Calculated properties

formula	symmetry	system	method	remark	result	measured
monoclinic Ni₄Au₂CuAgPb₈	#12	pressure: 2 GPa	PBEsol	-	density of states within about 0.4 eV of the Fermi energy 0.532 states/eV per atom	-
tetragonal Pt₄AuNi₅	#123	FM	optB86b-vdW	-	density of states within about 0.4 eV of the Fermi energy 1.465 states/eV per atom; near-EF spin polarization -33.63 %; largest on-site spin moment 0.693 Bohr magnetons	-
monoclinic Sc₄ZrS	#15	pressure: 2 GPa	LDA	-	density of states within about 0.4 eV of the Fermi energy 1.071 states/eV per atom	-
tetragonal Nb₂W₃TiC₆	#99	-	rSCAN	-	density of states within about 0.4 eV of the Fermi energy 0.405 states/eV per atom	-
monoclinic In₈Al₂N₈BiSb	#6	-	PBEsol	-	density of states within about 0.4 eV of the Fermi energy 0.182 states/eV per atom	-
triclinic Ba₈Cu₃Pd₃Zn₂	#1	-	LDA	-	density of states within about 0.4 eV of the Fermi energy 0.655 states/eV per atom	-
monoclinic NbGeSi₂O₈	#6	-	mTASK	-	density of states within about 0.4 eV of the Fermi energy 0.090 states/eV per atom	-
orthorhombic ScFeSi	#62	-	OFR2	-	density of states within about 0.4 eV of the Fermi energy 0.996 states/eV per atom	-
Zr4Ti4CdAg3	I4mm	on the lattice of Zr4Ti4CuAg3	r2SCAN+SOC	-	density of states within about 0.4 eV of the Fermi energy 0.785 states/eV per atom	-
TaV2Ni6Hg3	Cmmm	on the lattice of TaV2Ni6Zn3	HISS+SOC	-	density of states within about 0.4 eV of the Fermi energy 0.400 states/eV per atom	-
HfRhP	Pnma	-	TM	-	density of states within about 0.4 eV of the Fermi energy 0.224 states/eV per atom	-
cubic Co₂AgS₄	#227	-	MS1	-	density of states within about 0.4 eV of the Fermi energy 0.416 states/eV per atom	-
Cu4O3	I41/amd	-	WC	-	density of states within about 0.4 eV of the Fermi energy 0.467 states/eV per atom; near-EF spin polarization 2.58 %; largest on-site spin moment 0.206 Bohr magnetons	ordered moment 0.46 μB (single crystal, for Cu, single-crystal neutron diffraction)
Pt3SnSb2	Cmcm	-	SOGGA11	-	density of states within about 0.4 eV of the Fermi energy 0.428 states/eV per atom	-
orthorhombic NbZrW₂C₄	#74	ordered, space group Imma, 46% unlike pairs	r²SCAN	-	density of states within about 0.4 eV of the Fermi energy 0.338 states/eV per atom; total-energy difference E − E(ordered P2/m) -0.520 meV atom⁻¹	-
monoclinic HfZr₂TaTe₈	#12	-	MS-B86bl	-	density of states within about 0.4 eV of the Fermi energy 0.418 states/eV per atom	-
monoclinic HfZr₂TiTe₈	#10	pressure: 8 GPa	HSE06+D3(BJ)	-	density of states within about 0.4 eV of the Fermi energy 0.258 states/eV per atom	-
tetragonal CoPt₂Ni₃Si₆	#99	uniaxial [110] strain of -0.5%	r²SCAN	-	density of states within about 0.4 eV of the Fermi energy 0.251 states/eV per atom; E(ε) − E(0) 0.302 meV atom⁻¹; uniaxial tensile stress (negative in compression) -1.447 GPa	-
trigonal Zr₇W₆O₃₀	#143	lattice fixed to that of Ti₇W₆O₃₀	PBEsol	-	density of states within about 0.4 eV of the Fermi energy 0.245 states/eV per atom	-
monoclinic HfTi₂N₃	#12	under biaxial strain of -1% in the (010) plane	LDA	-	density of states within about 0.4 eV of the Fermi energy 0.367 states/eV per atom; E(ε) − E(0) 4.575 meV atom⁻¹; avg. in-plane stress (+ = tension) -7.732 GPa	-
orthorhombic Ca₄La₄Sb₃As	#38	lattice fixed to that of Ba₄La₄Sb₃As	HSE06	-	density of states within about 0.4 eV of the Fermi energy 0.620 states/eV per atom	-
trigonal NbW₃S₃Se₅	#156	pressure: 1 GPa	SCAN	-	density of states within about 0.4 eV of the Fermi energy 0.217 states/eV per atom	-
Sc5NbRu8In2	P2/m	-	PBEsol	-	density of states within about 0.4 eV of the Fermi energy 0.777 states/eV per atom; Voigt–Reuss–Hill shear modulus 76.99 GPa; Young's modulus (Voigt–Reuss–Hill average) 201.6 GPa; Poisson's ratio (Hill) 0.309; longitudinal wave speed cL in a polycrystal 5.603 km s⁻¹; aggregate shear-wave velocity VS 2.945 km s⁻¹	-
orthorhombic MgAgZn₂Se₄	#40	-	LDA	-	density of states within about 0.4 eV of the Fermi energy 0.383 states/eV per atom	-
orthorhombic AlGaNAs	#25	ordered, space group Pmm2, 22% unlike pairs	r²SCAN	-	density of states within about 0.4 eV of the Fermi energy 0.126 states/eV per atom; energy relative to the Pmm2 ordering with 44% unlike pairs 2.235 meV atom⁻¹	-
cubic Zr₄Fe₇Ge₆	#229	-	PBEsol	doubtful	density of states within about 0.4 eV of the Fermi energy 0.774 states/eV per atom; near-EF spin polarization -32.24 %; largest on-site spin moment 1.072 Bohr magnetons	-
monoclinic LiMgSc₈Cd₂Zn₄	#10	-	N12	-	density of states within about 0.4 eV of the Fermi energy 1.020 states/eV per atom	-
rhombohedral CoAl₆	#166	AFM, alternating (112̄0) planes	PBEsol	-	density of states within about 0.4 eV of the Fermi energy 0.509 states/eV per atom; largest on-site spin moment 0.000 Bohr magnetons	-
Ta3O8	Pmma	+1.5% uniaxial strain along [010]	vdW-DF3-opt2	-	density of states within about 0.4 eV of the Fermi energy 0.431 states/eV per atom	-
tetragonal Eu₂Rh₂Al₈SiGe₃	#107	pressure: 8 GPa	r²SCAN	-	density of states within about 0.4 eV of the Fermi energy 0.435 states/eV per atom; largest on-site spin moment 6.466 Bohr magnetons	-
HfPtVS6	P-31m	-	v2-sregTM	-	density of states within about 0.4 eV of the Fermi energy 0.304 states/eV per atom; near-EF spin polarization 79.13 %; largest on-site spin moment 1.076 Bohr magnetons	-
rhombohedral B₁₃N₂	#166	-	LDA	-	density of states within about 0.4 eV of the Fermi energy 0.180 states/eV per atom	-